Computed values

When Mg2RhCuO6 (space group No. 146) is calculated with SevenNet-l3i5 (machine-learned potential), the average volume per atom is 10.3 Å^3/atom.
When CsAlAsH (space group P3m1) (+0.8% biaxial strain in the (0001) plane) is calculated with HSE, the computed band-gap energy is 2.62 eV.
When In3Ga4P6As (space group No. 160) is calculated with PET-OMAD-S (machine-learned potential), the average volume per atom is 22.7 Å^3/atom.
We ran GGA-PBEsol on W4Ru2CoCu (space group No. 38) (+2% uniaxial strain along [001], other dimensions held) (remark: doubtful) and found that its strain energy per atom is 7.143 meV per atom.
We ran PBE0 on Hg3ZnS3Te (space group No. 6) and found that its index of refraction n for 193 nm light is 1.889 and its extinction coefficient k at 193 nm is 1.137.
We ran GGA-PBEsol on Fe7Co3PdNi3 (space group No. 99) and found that its density of states N(E) averaged over approximately E_F ± 0.4 eV is 0.993 states/eV per atom, its spin polarisation near the Fermi level is -44.87 % and its max. atomic spin moment m_s is 2.771 μB.
We ran rVV10 on C5FeO5 (space group No. 15) (at 3 GPa) and found that its average volume per atom is 13.0 Å^3/atom. Experimentally, C5FeO5 (C2/c) at ambient pressure has a volume of 16.01 Å³/atom (diffraction).
We ran HSE on LaPtSbO6 (space group No. 163) and found that its ρ is 7.352 g/cm3, its average distance from each atom to its closest neighbor is 2.045 Å, its lattice constant a is 5.261 Å and its unit cell dimension c is 10.40 Å.
We ran WC on Al2SnSe (space group No. 122) and found that its average volume per atom is 27.2 Å^3/atom.
When YAg2Al2 (space group No. 139) is calculated with PET-MAD-S 1.6 (machine-learned potential), the formation energy per atom is -0.32 eV/atom.
When Sn3Br4I2 (space group No. 164) (+2% biaxial strain in the (0001) plane) is calculated with LDA, the hole effective mass (harmonic mean over directions) is 1.102 m_e.
When Sn3HfSSe7 (space group No. 8) is calculated with rVV10 (remark: without LO-TO splitting), the highest optical phonon frequency at Γ is 288 cm^-1.